Relaxed structures from a DFT study of Ge on Zn's site in ZnS (F-43m)

They can include metastable forms and reference structures, such as a clean host or a free molecule. Learned potentials proposed many of the starting structures, and made any amorphous part.

A periodic cell (GeS64Zn63, charge -1, atomic moments summing to 0.5 μB), relaxed in r2SCAN:
128
Lattice="-10.7802 0 10.7802 0 10.7802 10.7802 -10.7802 10.7802 0" pbc="T T T"
Ge -10.307 10.215 0.471
Zn -5.389 2.701 2.69
Zn -10.771 8.091 2.691
Zn -8.089 10.773 2.688
S -4.042 4.044 4.047
S -6.736 6.737 4.041
S -12.133 12.131 4.042
S -9.431 9.43 4.064
Zn -5.387 0.003 5.392
Zn -8.087 2.7 5.389
Zn -2.689 2.7 5.391
Zn -5.389 5.395 5.39
Zn -0.001 5.378 5.38
Zn -8.087 8.085 5.394
Zn -10.782 10.78 5.389
S -6.731 4.044 6.737
S -9.431 6.733 6.741
S -4.039 6.735 6.739
S -12.128 9.43 6.74
S -6.735 9.427 6.739
S -14.818 12.135 6.738
S -9.432 12.125 6.739
S -12.129 14.822 6.745
Zn -8.036 0.037 7.999
Zn -8.087 5.39 8.083
Zn -10.783 8.08 8.085
Zn -5.387 8.09 8.085
Zn -13.477 10.779 8.082
Zn -8.082 10.781 8.084
Zn -16.165 13.48 8.088
Zn -10.775 13.476 8.085
Zn -13.464 16.183 8.094
S -9.44 4.049 9.412
S -12.128 6.727 9.43
S -6.737 6.736 9.429
S -14.818 9.429 9.43
S -9.432 9.429 9.431
S -4.046 9.437 9.419
S -17.514 12.132 9.424
S -12.126 12.124 9.431
S -6.736 12.124 9.432
S -14.813 14.823 9.429
S -9.429 14.821 9.429
S -12.121 17.53 9.437
Zn -8.069 2.746 10.751
Zn -10.777 5.382 10.781
Zn -5.396 5.38 10.776
Zn -18.864 8.089 10.782
Zn -13.473 8.08 10.776
Zn -8.084 8.083 10.78
Zn -2.761 8.055 10.767
Zn -16.169 10.779 10.776
Zn -10.778 10.78 10.78
Zn -5.381 10.779 10.782
Zn -13.474 13.475 10.782
Zn -8.082 13.476 10.778
Zn -10.777 16.169 10.781
S -12.145 4.049 12.118
S -14.817 6.731 12.126
S -9.428 6.731 12.13
S -17.494 9.428 12.126
S -12.126 9.429 12.126
S -6.737 9.429 12.129
S -14.819 12.124 12.125
S -9.429 12.124 12.129
S -4.052 12.146 12.119
S -17.499 14.83 12.13
S -12.128 14.819 12.127
S -6.735 14.819 12.127
S -14.854 17.473 12.133
S -9.428 17.495 12.126
S -20.087 12.315 12.248
S -12.404 20.04 12.334
Zn -10.804 2.744 13.487
Zn -13.475 5.389 13.472
Zn -16.163 8.084 13.471
Zn -10.778 8.083 13.475
Zn -13.474 10.78 13.477
Zn -8.08 10.78 13.48
Zn -2.78 10.816 13.522
Zn -16.173 13.468 13.481
Zn -10.78 13.476 13.476
Zn -18.86 16.162 13.477
Zn -13.471 16.172 13.487
Zn -8.086 16.166 13.472
Zn -16.167 18.859 13.476
S -12.128 6.736 14.821
S -14.818 9.426 14.823
S -9.429 9.427 14.822
S -17.496 12.112 14.84
S -12.125 12.124 14.822
S -6.733 12.134 14.824
S -20.206 14.829 14.838
S -14.818 14.808 14.827
S -9.429 14.819 14.823
S -17.513 17.506 14.824
S -12.114 17.482 14.85
S -14.852 20.197 14.857
Zn -13.472 8.089 16.173
Zn -16.155 10.782 16.182
Zn -10.775 10.779 16.176
Zn -18.855 13.466 16.163
Zn -13.474 13.47 16.183
Zn -10.787 16.147 16.191
Zn -16.166 16.161 16.172
Zn -18.861 18.858 16.171
Zn -13.466 18.851 16.164
S -12.136 9.436 17.511
S -14.809 12.112 17.526
S -9.438 12.146 17.505
S -17.51 14.806 17.519
S -12.121 14.803 17.529
S -20.204 17.472 17.484
S -14.818 17.505 17.518
S -17.482 20.196 17.488
Zn -10.789 8.054 18.798
Zn -13.418 10.831 18.919
Zn -10.833 13.424 18.917
Zn -16.153 13.468 18.862
Zn -18.849 16.172 18.865
Zn -13.476 16.153 18.86
Zn -16.171 18.851 18.869
S -20.004 20.041 19.935
S -14.807 14.803 20.214
S -17.485 17.482 20.222
S -12.075 12.079 20.262
Zn -13.421 13.423 21.504
Zn -16.145 16.146 21.549

A periodic cell (GeS27Zn26, charge +2), relaxed in HSE06:
54
Lattice="-8.0852 0 8.0852 0 8.0852 8.0852 -8.0852 8.0852 0" pbc="T T T"
Zn -2.75 2.752 0.07
Zn -5.355 5.357 0.066
Zn -2.737 0.072 2.739
Zn -5.386 2.698 2.699
Zn -0.068 2.748 2.747
Zn -8.015 5.35 2.736
Zn -2.7 5.387 2.7
Zn -5.349 8.026 2.737
S -4.041 4.034 4.044
S -6.738 6.737 4.055
S -9.423 9.422 4.056
Zn -5.342 0.075 5.342
Zn -8.022 2.745 5.343
Zn -2.74 8.025 5.345
Zn -2.698 2.698 5.387
Zn -10.768 5.411 5.403
Zn -5.385 5.385 5.386
Zn -0.067 5.355 5.352
Zn -8.082 8.087 5.414
Zn -5.406 10.772 5.404
S -6.744 4.048 6.744
S -9.43 6.735 6.74
S -4.052 6.738 6.741
S -12.114 9.422 6.747
S -6.737 9.428 6.74
S -9.425 12.109 6.742
Zn -5.339 2.748 8.017
Zn -2.731 5.354 8.018
Ge -8.086 0.014 8.084
Zn -8.085 5.419 8.085
Zn -10.756 8.086 8.087
Zn -5.414 8.087 8.083
Zn -8.084 10.76 8.086
S -9.425 4.049 9.428
S -12.117 6.738 9.432
S -6.738 6.735 9.432
S -14.867 9.381 9.389
S -9.43 9.427 9.433
S -4.053 9.422 9.426
S -12.122 12.13 9.441
S -6.739 12.11 9.43
S -9.374 14.868 9.381
Zn -5.403 5.41 10.768
Zn -8.086 8.087 10.755
Zn -10.766 10.773 10.764
S -9.429 6.739 12.117
S -12.128 9.44 12.127
S -6.746 9.424 12.117
S -14.814 12.129 12.133
S -9.44 12.129 12.125
S -12.125 14.814 12.127
S -12.135 12.131 14.815
S -9.39 9.383 14.869
S -14.876 14.873 14.878

A periodic cell (GeS27Zn26, charge +1, net moment 1 μB), relaxed in HSE06:
54
Lattice="-8.0852 0 8.0852 0 8.0852 8.0852 -8.0852 8.0852 0" pbc="T T T"
Zn -2.719 2.735 0.049
Zn -5.35 5.367 0.026
Zn -2.739 0.048 2.747
Zn -5.388 2.716 2.696
Zn -0.038 2.74 2.733
Zn -8.059 5.367 2.735
Zn -5.361 8.066 2.723
S -4.04 4.049 4.046
S -6.737 6.745 4.049
S -9.429 9.438 4.058
Zn -5.338 0.048 5.345
Zn -8.037 2.734 5.366
Zn -2.692 2.717 5.393
Zn -10.767 5.403 5.403
Zn -5.381 5.404 5.388
Zn -0.021 5.365 5.356
Zn -8.083 8.096 5.405
Zn -2.711 8.06 5.373
Zn -5.392 10.779 5.402
S -6.732 4.059 6.742
S -9.428 6.742 6.743
S -4.043 6.746 6.747
S -12.113 9.438 6.74
S -6.735 9.435 6.744
S -9.423 12.133 6.747
Zn -5.351 2.741 8.047
Zn -8.081 5.415 8.088
Zn -2.73 5.364 8.063
Zn -10.765 8.096 8.086
Zn -5.4 8.096 8.091
Zn -8.081 10.781 8.088
Ge -8.071 16.134 8.1
S -9.427 4.06 9.438
S -12.121 6.746 9.432
S -6.733 6.741 9.438
S -9.426 9.435 9.434
S -4.049 9.436 9.438
S -6.739 12.136 9.431
S -14.802 9.475 9.451
S -12.125 12.123 9.45
S -9.497 14.789 9.499
Zn -10.783 5.404 10.788
Zn -5.394 5.404 10.777
Zn -8.079 8.097 10.771
Zn -10.768 10.778 10.779
S -9.422 6.744 12.126
S -12.12 9.436 12.137
S -6.731 9.437 12.122
S -14.807 12.123 12.129
S -9.435 12.12 12.14
S -12.121 14.806 12.133
S -9.429 9.454 14.827
S -12.115 12.12 14.82
S -14.756 14.791 14.76

A periodic cell (GeS27Zn26), relaxed in HSE06 with forces of up to 0.10 eV/Å left:
54
Lattice="-8.0852 0 8.0852 0 8.0852 8.0852 -8.0852 8.0852 0" pbc="T T T"
Zn -2.671 2.68 0.014
Zn -5.401 2.747 2.669
Zn -0.017 2.705 2.69
Zn -2.766 0.05 2.755
S -4.04 4.063 4.033
S -6.746 6.743 4.023
S -9.436 9.447 4.051
Zn -5.312 0.051 5.305
Zn -8.057 2.682 5.397
Zn -2.678 2.74 5.389
Zn -5.392 5.413 5.375
Zn -8.086 8.094 5.384
S -6.729 4.05 6.726
S -9.428 6.733 6.728
S -4.039 6.736 6.737
S -6.739 9.432 6.737
S -12.104 9.45 6.718
S -9.418 12.168 6.737
Zn -5.377 2.709 8.053
Zn -8.078 5.399 8.076
Zn -2.746 5.362 8.097
Zn -10.773 8.095 8.069
Zn -5.39 8.091 8.082
Zn -8.082 10.802 8.075
Ge -8.029 15.955 8.127
S -9.428 4.051 9.426
S -12.129 6.741 9.411
S -6.728 6.73 9.429
S -9.419 9.431 9.417
S -4.06 9.449 9.432
S -12.141 12.084 9.438
S -6.746 12.175 9.408
S -14.78 9.499 9.456
S -9.653 14.703 9.626
Zn -10.779 5.411 10.766
Zn -13.466 8.093 10.773
Zn -8.073 8.092 10.768
Zn -10.774 10.765 10.78
Zn -13.471 13.464 10.773
Zn -8.117 13.452 10.817
S -9.418 6.735 12.118
S -12.107 9.401 12.133
S -6.721 9.45 12.098
S -14.806 12.081 12.1
S -12.118 14.787 12.122
S -9.427 12.074 12.155
Zn -8.057 5.362 13.412
Zn -10.758 8.077 13.483
Zn -13.461 10.764 13.467
Zn -10.77 13.461 13.471
S -14.611 14.705 14.591
S -9.405 9.424 14.834
S -12.084 12.072 14.815
Zn -13.42 13.451 16.124

A periodic cell (GeS27Zn26, charge -1, net moment 1 μB), relaxed in HSE06 with forces of up to 0.10 eV/Å left:
54
Lattice="-8.0852 0 8.0852 0 8.0852 8.0852 -8.0852 8.0852 0" pbc="T T T"
Ge -7.63 7.447 0.442
Zn -2.78 0.075 2.727
Zn -8.084 5.405 2.694
S -4.052 4.065 4.018
S -9.447 9.468 4.036
S -6.748 6.752 4.055
Zn -5.339 0.073 5.29
Zn -2.688 2.755 5.382
Zn -5.397 5.419 5.383
Zn -8.104 8.104 5.377
S -6.751 4.05 6.697
S -9.44 6.734 6.716
S -4.045 6.761 6.716
S -6.742 9.439 6.715
S -12.121 9.468 6.71
S -9.423 12.17 6.735
Zn -5.404 2.733 8.045
Zn -13.458 5.4 8.065
Zn -8.09 5.39 8.066
Zn -2.756 5.394 8.076
Zn -10.78 8.104 8.051
Zn -5.387 8.106 8.075
Zn -8.088 10.79 8.065
S -9.458 4.051 9.403
S -12.101 6.748 9.404
S -6.743 6.742 9.412
S -9.437 9.439 9.41
S -4.053 9.477 9.405
S -12.141 12.098 9.425
S -6.749 12.132 9.403
S -14.758 9.548 9.477
S -9.71 14.676 9.654
Zn -8.112 2.727 10.746
Zn -13.492 8.082 10.746
Zn -5.409 10.809 10.749
Zn -10.772 5.419 10.759
Zn -5.398 5.382 10.762
Zn -8.081 8.105 10.769
Zn -10.789 10.78 10.795
S -9.436 6.76 12.115
S -12.115 9.39 12.129
S -6.752 9.474 12.108
S -14.822 12.091 12.097
S -9.42 12.099 12.136
S -12.135 14.804 12.101
Zn -8.078 5.391 13.403
Zn -10.792 13.456 13.449
Zn -10.708 8.161 13.534
Zn -8.162 10.73 13.529
Zn -13.445 10.782 13.452
S -14.586 14.681 14.533
S -12.099 12.093 14.825
S -9.329 9.346 14.909
Zn -10.708 10.725 16.081

A periodic cell (GeS27Zn26, charge -2), relaxed in HSE06:
54
Lattice="-8.0852 0 8.0852 0 8.0852 8.0852 -8.0852 8.0852 0" pbc="T T T"
Zn -5.795 5.948 0.232
Zn -5.38 2.738 2.646
Zn -2.697 0.104 2.696
S -4.035 4.062 4.029
S -6.738 6.754 4.024
S -9.401 9.469 4.024
Zn -5.272 0.048 5.275
Zn -2.66 2.725 5.369
Zn -5.381 5.435 5.378
Zn -8.085 8.107 5.384
Zn -8.086 2.643 5.456
Zn -0.276 5.941 5.807
S -6.718 4.063 6.726
S -9.434 6.731 6.713
S -4.026 6.75 6.74
S -6.722 9.44 6.725
S -12.103 9.458 6.71
S -9.453 12.127 6.758
Ge -7.981 15.201 7.953
Zn -8.083 5.408 8.086
Zn -10.77 8.098 8.058
Zn -5.385 8.105 8.087
Zn -13.53 10.738 8.101
Zn -8.069 10.795 8.065
Zn -10.852 13.422 8.112
S -14.898 9.358 9.312
S -9.413 4.035 9.418
S -6.707 6.727 9.44
S -9.412 9.437 9.419
S -4.027 9.472 9.402
S -12.171 12.059 9.444
S -6.763 12.149 9.433
S -12.09 6.801 9.472
S -9.611 14.699 9.607
Zn -10.758 5.381 10.746
Zn -13.514 8.19 10.737
Zn -16.064 10.765 10.696
Zn -8.056 8.093 10.772
Zn -10.79 10.755 10.796
Zn -13.503 13.416 10.858
Zn -8.115 13.426 10.853
S -12.011 14.801 12.022
S -9.479 6.796 12.08
S -6.705 9.459 12.099
S -14.877 12.076 12.09
S -12.139 9.43 12.155
S -9.431 12.052 12.181
Zn -10.727 8.178 13.523
Zn -13.458 10.901 13.46
Zn -10.847 13.415 13.506
S -14.166 14.29 14.142
S -9.289 9.335 14.92
S -12.079 12.071 14.881
Zn -10.685 10.759 16.072

A periodic cell (GeS27Zn26, charge +2), relaxed in DD-RSH-CAM with forces of up to 0.16 eV/Å left:
54
Lattice="-8.0852 0 8.0852 0 8.0852 8.0852 -8.0852 8.0852 0" pbc="T T T"
Ge -8.084 8.082 0.002
Zn -2.744 2.746 0.063
Zn -5.357 5.359 0.064
Zn -2.735 0.067 2.737
Zn -5.387 2.698 2.699
Zn -0.063 2.745 2.741
Zn -8.02 5.357 2.732
Zn -2.7 5.387 2.701
Zn -5.352 8.027 2.732
S -4.04 4.034 4.044
S -6.74 6.742 4.057
S -9.42 9.422 4.056
Zn -5.346 0.07 5.347
Zn -8.024 2.742 5.346
Zn -2.736 8.028 5.349
Zn -2.696 2.698 5.389
Zn -10.77 5.409 5.399
Zn -5.384 5.385 5.386
Zn -0.064 5.356 5.354
Zn -8.084 8.085 5.418
Zn -5.404 10.776 5.404
S -6.745 4.051 6.745
S -9.432 6.733 6.739
S -4.052 6.742 6.742
S -12.113 9.423 6.75
S -6.735 9.429 6.737
S -9.424 12.112 6.747
Zn -5.344 2.744 8.022
Zn -2.73 5.357 8.022
Zn -8.084 5.418 8.086
Zn -10.753 8.085 8.087
Zn -5.415 8.085 8.084
Zn -8.084 10.755 8.085
S -9.426 4.052 9.426
S -12.114 6.742 9.429
S -6.736 6.735 9.434
S -14.884 9.369 9.372
S -9.433 9.431 9.434
S -4.053 9.423 9.424
S -12.122 12.131 9.442
S -6.744 12.111 9.427
S -9.369 14.882 9.371
Zn -5.399 5.407 10.769
Zn -8.087 8.086 10.754
Zn -10.767 10.774 10.766
S -9.428 6.743 12.117
S -12.13 9.443 12.127
S -6.748 9.423 12.116
S -14.812 12.132 12.132
S -9.441 12.131 12.124
S -12.127 14.815 12.128
S -12.132 12.134 14.815
S -9.37 9.368 14.886
S -14.884 14.882 14.885

A periodic cell (GeS27Zn26, charge +1, net moment 1 μB), relaxed in DD-RSH-CAM:
54
Lattice="-8.0852 0 8.0852 0 8.0852 8.0852 -8.0852 8.0852 0" pbc="T T T"
Zn -2.716 2.732 0.049
Zn -5.351 5.368 0.023
Zn -2.742 0.049 2.75
Zn -5.389 2.717 2.695
Zn -0.038 2.739 2.731
Zn -8.062 5.368 2.734
Zn -5.365 8.069 2.72
S -4.04 4.049 4.046
S -6.738 6.747 4.048
S -9.428 9.438 4.058
Zn -5.335 0.049 5.342
Zn -8.037 2.731 5.369
Zn -2.69 2.717 5.394
Zn -10.767 5.401 5.404
Zn -5.381 5.404 5.387
Zn -0.02 5.366 5.356
Zn -8.083 8.095 5.406
Zn -2.707 8.062 5.378
Zn -5.392 10.778 5.403
S -6.733 4.061 6.742
S -9.428 6.743 6.742
S -4.043 6.747 6.747
S -12.112 9.439 6.741
S -6.736 9.435 6.744
S -9.422 12.136 6.748
Zn -5.352 2.74 8.047
Zn -8.081 5.415 8.088
Zn -2.73 5.365 8.065
Zn -10.765 8.095 8.087
Zn -5.401 8.095 8.09
Zn -8.081 10.78 8.088
Ge -8.068 16.122 8.103
S -9.427 4.062 9.437
S -12.122 6.748 9.431
S -6.733 6.742 9.438
S -9.426 9.435 9.434
S -4.05 9.437 9.437
S -14.816 9.467 9.437
S -6.74 12.139 9.43
S -12.126 12.122 9.452
S -9.497 14.8 9.496
Zn -10.784 5.404 10.789
Zn -5.394 5.403 10.776
Zn -8.08 8.095 10.77
Zn -10.768 10.777 10.779
S -9.422 6.746 12.127
S -12.119 9.436 12.137
S -6.733 9.438 12.12
S -14.805 12.122 12.128
S -9.436 12.119 12.141
S -12.122 14.803 12.133
S -9.412 9.442 14.844
S -12.114 12.119 14.819
S -14.759 14.802 14.761

A periodic cell (GeS27Zn26, charge -1, net moment 1 μB), relaxed in DD-RSH-CAM:
54
Lattice="-8.0852 0 8.0852 0 8.0852 8.0852 -8.0852 8.0852 0" pbc="T T T"
Ge -7.624 7.424 0.446
Zn -2.787 0.085 2.73
Zn -8.087 5.397 2.697
S -4.048 4.072 4.023
S -6.752 6.753 4.049
S -9.448 9.465 4.043
Zn -5.34 0.086 5.285
Zn -2.684 2.758 5.385
Zn -5.399 5.422 5.379
Zn -8.1 8.103 5.378
S -6.751 4.06 6.701
S -9.445 6.74 6.71
S -4.043 6.757 6.717
S -6.744 9.443 6.72
S -12.111 9.465 6.707
S -9.423 12.182 6.734
Zn -5.409 2.723 8.037
Zn -13.453 5.392 8.066
Zn -8.092 5.399 8.064
Zn -2.756 5.393 8.082
Zn -10.777 8.102 8.055
Zn -5.389 8.099 8.073
Zn -8.093 10.793 8.063
S -9.453 4.058 9.405
S -6.741 6.741 9.415
S -12.106 6.753 9.404
S -9.435 9.442 9.412
S -4.064 9.479 9.402
S -12.155 12.094 9.42
S -6.752 12.132 9.402
S -14.778 9.532 9.458
S -9.71 14.689 9.659
Zn -8.117 2.719 10.745
Zn -13.494 8.085 10.746
Zn -5.406 10.819 10.75
Zn -10.775 5.42 10.756
Zn -5.395 5.385 10.764
Zn -8.083 8.099 10.767
Zn -10.79 10.784 10.788
S -9.439 6.756 12.114
S -12.107 9.399 12.131
S -6.753 9.479 12.093
S -14.823 12.092 12.087
S -9.421 12.086 12.147
S -12.138 14.813 12.103
Zn -8.073 5.393 13.402
Zn -13.452 10.782 13.45
Zn -10.794 13.458 13.444
Zn -10.702 8.158 13.54
Zn -8.153 10.721 13.539
S -14.579 14.689 14.535
S -12.09 12.084 14.817
S -9.31 9.328 14.932
Zn -10.702 10.72 16.089

A periodic cell (GeS27Zn26, charge -2), relaxed in DD-RSH-CAM with forces of up to 0.10 eV/Å left:
54
Lattice="-8.0852 0 8.0852 0 8.0852 8.0852 -8.0852 8.0852 0" pbc="T T T"
Zn -5.77 5.919 0.221
Zn -5.382 2.741 2.646
Zn -2.692 0.118 2.69
S -4.035 4.061 4.028
S -6.735 6.755 4.019
S -9.4 9.474 4.027
Zn -5.262 0.057 5.264
Zn -2.661 2.725 5.369
Zn -5.378 5.437 5.375
Zn -8.085 8.104 5.378
Zn -8.084 2.639 5.464
Zn -0.263 5.907 5.779
S -6.717 4.071 6.725
S -9.433 6.733 6.71
S -4.021 6.75 6.737
S -6.72 9.432 6.724
S -12.101 9.462 6.715
S -9.454 12.12 6.76
Ge -7.985 15.186 7.954
Zn -5.452 2.651 8.101
Zn -8.084 5.409 8.087
Zn -10.765 8.097 8.058
Zn -5.38 8.1 8.087
Zn -8.064 10.79 8.06
Zn -10.85 13.423 8.113
S -14.916 9.34 9.293
S -9.413 4.036 9.418
S -6.704 6.728 9.439
S -9.409 9.441 9.417
S -4.031 9.478 9.4
S -6.766 12.146 9.433
S -12.084 6.806 9.476
S -12.182 12.062 9.452
S -9.606 14.711 9.603
Zn -10.759 5.378 10.746
Zn -13.516 8.193 10.734
Zn -16.067 10.757 10.69
Zn -8.054 8.092 10.769
Zn -10.79 10.755 10.796
Zn -13.511 13.421 10.871
Zn -8.116 13.426 10.852
S -12.002 14.808 12.013
S -9.483 6.8 12.073
S -6.71 9.464 12.096
S -14.908 12.088 12.1
S -12.148 9.446 12.167
S -9.438 12.052 12.193
Zn -10.722 8.18 13.527
Zn -13.472 10.918 13.474
Zn -10.859 13.419 13.515
S -14.155 14.296 14.13
S -9.268 9.315 14.94
S -12.089 12.083 14.91
Zn -10.678 10.751 16.075

A periodic cell (GeS27Zn26), relaxed in HSE06:
54
Lattice="-8.0852 0 8.0852 0 8.0852 8.0852 -8.0852 8.0852 0" pbc="T T T"
Zn -2.646 2.649 0.014
Zn -5.418 2.787 2.653
Zn -2.796 0.074 2.775
S -4.045 4.085 4.023
S -6.763 6.753 4.025
S -9.452 9.47 4.051
Zn -5.294 0.075 5.276
Zn -8.056 2.648 5.425
Zn -2.678 2.777 5.392
Zn -5.406 5.422 5.368
Zn -8.101 8.109 5.38
Zn -2.654 8.055 5.417
Zn -5.37 10.751 5.383
S -6.735 4.049 6.725
S -9.427 6.738 6.726
S -4.059 6.738 6.742
S -6.748 9.436 6.739
S -12.103 9.47 6.705
S -9.416 12.2 6.74
Zn -5.383 2.71 8.049
Zn -8.08 5.401 8.075
Zn -2.767 5.367 8.107
Zn -10.773 8.109 8.055
Zn -5.395 8.102 8.089
Zn -8.086 10.815 8.069
Ge -7.968 15.838 8.19
S -9.429 4.048 9.422
S -6.728 6.73 9.426
S -12.129 6.754 9.393
S -9.415 9.437 9.408
S -14.791 9.486 9.446
S -4.071 9.469 9.439
S -12.143 12.068 9.447
S -6.763 12.211 9.392
S -9.708 14.706 9.66
Zn -8.104 2.708 10.771
Zn -10.784 5.424 10.75
Zn -13.465 8.093 10.775
Zn -8.065 8.101 10.761
Zn -10.772 10.751 10.786
Zn -13.472 13.46 10.77
Zn -8.147 13.459 10.827
S -9.412 6.739 12.099
S -12.094 9.38 12.147
S -6.716 9.468 12.085
S -14.796 12.068 12.099
S -12.118 14.77 12.123
S -9.425 12.049 12.173
Zn -8.047 5.37 13.393
Zn -10.765 13.454 13.474
S -14.578 14.71 14.539
S -12.067 12.049 14.814
S -9.343 9.331 14.898
Zn -13.411 13.458 16.095

A periodic cell (GeS27Zn26), relaxed in DD-RSH-CAM:
54
Lattice="-8.0852 0 8.0852 0 8.0852 8.0852 -8.0852 8.0852 0" pbc="T T T"
Zn -2.644 2.654 0.02
Zn -0.029 2.707 2.681
Zn -5.417 2.779 2.654
Zn -2.805 0.085 2.787
S -4.042 4.073 4.028
S -6.759 6.753 4.013
S -9.442 9.465 4.06
Zn -5.283 0.085 5.268
Zn -8.05 2.651 5.428
Zn -2.671 2.767 5.397
Zn -5.396 5.427 5.362
Zn -8.091 8.097 5.383
Zn -2.65 8.071 5.421
S -6.73 4.066 6.72
S -9.432 6.736 6.724
S -4.047 6.741 6.739
S -6.744 9.437 6.738
S -12.092 9.466 6.713
S -9.411 12.197 6.745
Zn -5.388 2.706 8.039
Zn -8.079 5.406 8.075
Zn -2.762 5.362 8.108
Zn -10.771 8.098 8.064
Zn -5.394 8.093 8.085
Zn -8.083 10.809 8.073
Ge -7.977 15.805 8.181
S -9.435 4.066 9.424
S -6.724 6.73 9.432
S -12.139 6.752 9.397
S -9.418 9.437 9.413
S -14.827 9.478 9.411
S -4.078 9.469 9.432
S -12.152 12.064 9.441
S -6.762 12.212 9.392
S -9.721 14.723 9.669
Zn -10.79 5.426 10.761
Zn -13.476 8.103 10.762
Zn -8.069 8.094 10.762
Zn -10.771 10.758 10.783
Zn -13.469 13.456 10.772
Zn -8.147 13.458 10.819
S -9.414 6.742 12.11
S -12.098 9.393 12.143
S -6.722 9.468 12.079
S -14.8 12.066 12.09
S -12.119 14.77 12.124
S -9.421 12.049 12.178
Zn -8.046 5.364 13.397
Zn -13.457 10.758 13.469
Zn -10.768 13.452 13.471
S -14.57 14.725 14.527
S -12.062 12.049 14.817
S -9.316 9.327 14.929
Zn -13.418 13.457 16.095
